Cs5AgNi2Al2O10 (Fmm2, No. 42) | r²SCAN+U | volume 22.4 Å³/atom
Sr2Eu(PO4)2 (R-3m, No. 166) | r²SCAN+rVV10 | volume 12.6 Å³/atom
trifluoramine (NF3) (P2_13, No. 198) | r²SCAN+rVV10 | volume 13.6 Å³/atom
SrNiSi3 (I4mm, No. 107) | r2SCAN | volume 17.0 Å³/atom
Al3Ge (Pmma, No. 51) | r2SCAN | volume 17.9 Å³/atom
MgBeO2 (I-42d, No. 122) | r2SCAN | volume 9.0 Å³/atom
Mg2Mn(CN2)3 (P-3m1, No. 164) | r2SCAN | volume 11.0 Å³/atom
KSnS2Cl (Pnma) | r2SCAN | volume 25.0 Å³/atom
Ag2PdO3 (Imma) | r2SCAN | volume 16.9 Å³/atom
Hf2InB2 (P-6m2, No. 187) | r2SCAN | volume 14.7 Å³/atom
Ca3GeCl3 (Pm-3m) | PBEsol | volume 26.7 Å³/atom
NaLaAl4Si4 (C2/m) | r2SCAN | volume 21.5 Å³/atom
Li2SrSiTe4 (Pnma, No. 62) | r²SCAN+rVV10 | volume 33.4 Å³/atom
Zn9Ga4Te11 (Cm) | r2SCAN | volume 28.6 Å³/atom
Mn3GeO8 (Cmmm, No. 65) | HSE06 | volume 9.2 Å³/atom
tantalum(III) fluoride (TaF3) (C2/m, No. 12) | r²SCAN+rVV10 | volume 12.6 Å³/atom
In3GeTe4 (R-3m, No. 166) | r²SCAN+rVV10 | volume 28.8 Å³/atom
lead(II) metavanadate (PbV2O6) (C2/m, No. 12) | r²SCANh | volume 15.2 Å³/atom
vysotskite (palladium monosulfide) | r²SCAN+rVV10 | volume 17.2 Å³/atom; vs experimental value: volume 17.07 Å³/atom (diffraction)
Cs2MnO3 (Cmcm, No. 63) | r²SCAN+U | volume 22.5 Å³/atom
PdPo (P63/mmc) | r2SCAN | volume 23.5 Å³/atom
In3As2P (I-4m2) | r²SCAN+rVV10 | volume 27.2 Å³/atom
Cu2CdTiTe4 (I-42m) | r²SCANh | volume 28.9 Å³/atom
(NH4)4NbW3O12 (I-4m2, No. 119) | r2SCAN | volume 7.0 Å³/atom
bismuth monoselenide (BiSe) (R-3m, No. 166) | HSE06+D3 | volume 26.1 Å³/atom; vs experimental value: BiSe (Fm-3m): volume 26.87 Å³/atom (diffraction)
BaSr7Ac8Ga8Ti8O48 (F-43m) | PBE0 | volume 12.1 Å³/atom
Sc2NiCu (Fm-3m, No. 225) | r²SCAN+rVV10 | volume 16.1 Å³/atom
β-chromium(III) oxyhydroxide (Pmn2_1, No. 31) | r²SCAN+U | volume 7.8 Å³/atom; vs experimental value: volume 7.82 Å³/atom (diffraction)
Al2CTe (I-42d, No. 122) | HSE06 | volume 18.5 Å³/atom
plumbous iodide (PbI2) (P6_3/mmc, No. 194) | HSE06+D3 | volume 39.8 Å³/atom; vs experimental value: PbI2 (R-3m): volume 41.84 Å³/atom (diffraction)
NaPd3Hg5 (P6/mmm, No. 191) | r2SCAN | volume 22.3 Å³/atom
GeTe2O8 (Cc, No. 9) | r²SCAN+rVV10 | volume 12.8 Å³/atom